Compound & Symmetry & System & Method & Remark & Mean atomic volume [Å³/atom] & expt. \\
\hline
tongbaite (Cr3C2) & - & under 4.5 GPa pressure & DFT (r2SCAN) & - & 8.5 & Cr3C2 (Pnma) at ambient pressure: volume = 8.98 Å³/atom (diffraction) \\
orthorhombic MoGeO4 & Pmmm, orthorhombic & - & DFT (PBEsol) & doubtful & 10.3 & - \\
monoclinic In5Au2 & C2/m, monoclinic & - & SevenNet-0 (machine-learned potential) & - & 24.7 & - \\
HgRhSi2 & P4/nmm & - & DFT (r2SCAN) & - & 16.4 & - \\
tetragonal Zn4PdSc5 & P4/mmm, tetragonal & - & PET-OMAD-S (machine-learned potential) & - & 17.8 & - \\
Ca4MgTe5 & R-3m & - & DFT (r2SCAN) & - & 31.3 & - \\
orthorhombic CdNa2Br4 & Cmmm, orthorhombic & uniaxial strain ∥ [001]: -2.25% & DFT (LDA) & - & 26.6 & - \\
rhombohedral Ni3Fe2Mn2 & R3m, rhombohedral & under 15 GPa pressure & DFT (PBEsol) & - & 9.8 & - \\
trigonal TiTa2Si2C5 & P3m1, trigonal & P3m1 site ordering, fraction of unlike pairs = 20% & DFT (PBEsol) & - & 12.2 & - \\
Zr4Pt7Ge6 & Im-3m & - & DFT (r2SCAN) & - & 16.9 & - \\
rhombohedral Al3Y4N7 & R3m, rhombohedral & - & PET-OMAD-S (machine-learned potential) & - & 11.7 & - \\
monoclinic H4NiO2F2 & C2/m, monoclinic & - & vdW-DF & - & 8.7 & - \\
Mo5Ni6Al & Immm & - & MACE-MPA-0 (machine-learned potential) & - & 13.0 & - \\
trigonal CuNiRh4 & P3m1, trigonal & - & PET-OMat-S (machine-learned potential) & - & 13.4 & - \\
CuAlSe2 & Fdd2 & - & DFT (r2SCAN) & - & 21.6 & CuAlSe2 (I-42d): volume = 21.54 Å³/atom (diffraction) \\
VSn3Se8 & P-3m1 & - & rev-vdW-DF2 & - & 24.7 & - \\